With GGA-PBEsol, we obtain for Pb2SSe in R-3m a density of 8.104 g/cm³, a mean distance to the nearest neighbour of 2.978 Å, a lattice constant a of 4.239 Å, a lattice constant c of 20.76 Å and a mean distance from the Pb site to its 6 nearest neighbours of 2.997 Å.

Calculations on cubic TiSrO₃ in Pm3̄m (ε_[111] = +1.2%, uniaxial) with PBE+U yield a volume of 12 Å³ per atom. In the lab, unstrained TiSrO3 (Pm-3m) shows a volume of 11.85 Å³/atom (diffraction).